Computed values

## In6PAs2Sb3 (Cm), neutral As interstitial, 24-atom cell, from the pure elements
MACE-MPA-0 (machine-learned potential) results
defect formation enthalpy ΔHf: 1.57 eV

## RbMgBiCl6 (P312), neutral Cl interstitial, 27-atom cell, from the pure elements
DFT-LDA results
remark: doubtful: it includes the strain energy of another functional's geometry
defect formation enthalpy ΔHf: 0.72 eV

## ramsdellite TiO2 (Pnma)
HSE06 hybrid DFT results
calculated maximum bandgap in the neighbourhood of the Fermi energy: 4.136 eV
calculated gap between the highest occupied and lowest unoccupied levels: 4.136 eV
experiment: TiO2 (anatase, I41/amd): band gap = 3.2 eV (bulk value)

## C2Hf4SbZn (P-6m2, No. 187), tantalum incorporated on the hafnium sublattice (site 1 of 2), on 1 of 16 sublattice sites
DFT (PBEsol) results
near-Fermi-level density of states (DOS, window half-width ≈ 0.4 eV): 0.477 states/eV per atom

## AgBiF4 (P4/mmm, No. 123)
DFT (PBEsol) results
K0: 80 GPa

## MgZr3N (Pmmm), O substituting for N, 1 in 6
r2SCAN meta-GGA results
lattice constant a: 3.333 Å
unit-cell parameter b: 4.424 Å
lattice constant c: 6.472 Å
mean dopant-site bond length (CN = 6): 2.257 Å
lattice volume change on a per-atom basis: -0.220 %

## Co2FePd4Pt2 (C2/m, No. 12)
HISS results
near-Fermi-level density of states (DOS, window half-width ≈ 0.4 eV): 0.303 states/eV per atom
spin polarization ratio near the Fermi energy: -35.33 %
largest atomic spin magnetic moment: 3.495 μ_B

## Ba5SnGe2 (Fmmm), Cu substituting for Ge, 1 in 8
DFT (PBEsol) results
remark: doubtful: two programs disagree under PBEsol
net μ_spin per cell: 1.123 μ_B

## (101)-oriented Hf3Si2 surface (P4/mbm, No. 127), 8.0 Å thick
r2SCAN meta-GGA results
calculated Eg: 0.00 eV

## As2Zn (P21/c, No. 14), cobalt incorporated on the zinc sublattice (site 1 of 2), on 1 of 8 sublattice sites
DFT (PBEsol) results
remark: doubtful: the moment doesn't fit the electron count, so bands are partly filled on this k-mesh
net μ_spin per cell: 1.824 μ_B
largest atomic spin magnetic moment: 1.268 μ_B

## MgCd3Ir4Rh4Al4 (P-43m)
r2SCAN meta-GGA results
ΔH_mix relative to MgIrRhAl (F-43m) and CdIrRhAl (F-43m): 1.368 meV/atom

## LaMn2O7Sr2 (I4mm, No. 107), neutral oxygen vacancy (site 2 of 5), supercell size: 48 atoms
DFT (PBEsol) results
near-Fermi-level density of states (DOS, window half-width ≈ 0.4 eV): 0.163 states/eV per atom
spin polarization ratio near the Fermi energy: 30.92 %
net μ_spin per cell: 29.5 μ_B
largest atomic spin magnetic moment: 3.214 μ_B

## CN4Nb2Zr3 (Cm, No. 8), neutral nitrogen vacancy (site 1 of 4), supercell size: 30 atoms
r2SCAN meta-GGA results
average outward breathing displacement of the defect's nearest neighbours: 0.032 Å
maximum atomic displacement in the host lattice: 0.063 Å

## MgZn2S3 (Imm2), (010) surface, 17.4 Å film
DFT (PBEsol) results
ionization potential (IP): 6.43 eV

## Ag5Sr2Zn5 (Pmmm, No. 47), barium incorporated on the strontium sublattice (next to 10 Ag and 8 Zn), on 1 of 4 sublattice sites
r2SCAN+D3(BJ)-ATM results
near-Fermi-level density of states (DOS, window half-width ≈ 0.4 eV): 0.415 states/eV per atom

## (100)-oriented Ga4LaSc2 surface (Immm, No. 71), 6.1 Å thick
PET-MAD-S 1.6 (machine-learned potential) results
surface energy σ: 1.34 J/m2

## (010)-oriented Cs4O4Pt surface (C2/m, No. 12), 6.6 Å thick
HSE06 hybrid DFT results
remark: doubtful: it includes the strain energy of another functional's geometry
surface energy σ: 0.30 J/m2

## Fe4ZnGaC2 (P-6m2), neutral Fe-on-Zn antisite, 32-atom cell
PBEsol+DMFT results
largest local d moment surviving at long times in the paramagnet: 2.658 μ_B
largest equal-time local magnetic moment of any d shell: 2.825 μ_B

## WIr2Ga (P4/mmm), (110) surface, 10.0 Å film
DFT-LDA results
work function Φ: 4.80 eV

## Sb2Se2Te (R3m, No. 160)
r2SCAN+D3(BJ) results
lattice constant a: 4.112 Å
lattice constant c: 29.57 Å
experiment: a = 4.112, c = 29.495 Å (diffraction)

## BaCrCuTe3 (P21/m, No. 11)
MACE-MPA-0 (machine-learned potential) results
arithmetic mean of the Voigt and Reuss shear moduli: 19.01 GPa
modulus of elasticity (Hill average): 48.15 GPa
Poisson's ratio νH in the Hill approximation: 0.267
polycrystalline longitudinal elastic wave velocity vl: 3.150 km/s
aggregate shear-wave velocity VS: 1.777 km/s
Debye temperature derived from elastic moduli: 191.1 K

## Cu2InPd (P4/mmm, No. 123), platinum incorporated on the copper sublattice, on 1 of 16 sublattice sites
HSE06 hybrid DFT results
near-Fermi-level density of states (DOS, window half-width ≈ 0.4 eV): 0.285 states/eV per atom

## (11-20)-oriented Ba4CaTe5 surface (R-3m, No. 166), 4.8 Å thick
r2SCAN meta-GGA results
ionization potential (IP): 4.62 eV

## KO8S2V (R-3, No. 148), neutral vanadium self-interstitial, 36-atom supercell, elemental reference states
DFT (PBEsol) results
defect formation enthalpy ΔHf: 2.32 eV

## body-centered cubic Ta, substitutional yttrium impurity, on 1 of 32 sublattice sites
r2SCAN meta-GGA results
substitution energy E_sub: 2.04 eV

## Ge6NbTi2 (C222, No. 21)
PET-OMAD-S (machine-learned potential) results
formation energy from the elements: -0.50 eV atom⁻¹

## CuMnSe2Tl (I-4m2, No. 119), indium incorporated on the manganese sublattice, on 1 of 5 sublattice sites
GAM results
remark: not the ground state; doubtful: it includes the strain energy of another functional's geometry
substitution energy E_sub: 1.28 eV

## Rb2KAg3C6 (C2/m)
DFT (PBEsol) results
remark: doubtful
effective mass of electrons: 0.64 m_e

## La6SbAs5 (C2/m)
DFT (PBEsol) results
theoretical density: 6.275 g/cm^3
mean distance to the closest neighbouring atom: 3.041 Å
lattice constant a: 7.557 Å
unit-cell parameter b: 13.08 Å
lattice constant c: 7.551 Å
cell angle beta (conventional cell): 109.5 degrees

## I5K3Na2 (Immm, No. 71)
r2SCAN+SOC results
remark: doubtful: it includes the strain energy of another functional's geometry
formation energy from the elements: -1.71 eV atom⁻¹

## C4Ta4Ti (I4/m, No. 87)
LAK results
near-Fermi-level density of states (DOS, window half-width ≈ 0.4 eV): 0.372 states/eV per atom

## MnNi5P (P4/mmm), Cu substituting for Ni (11-fold site), 1 in 20
r2SCAN meta-GGA results
substitution energy E_sub: 0.42 eV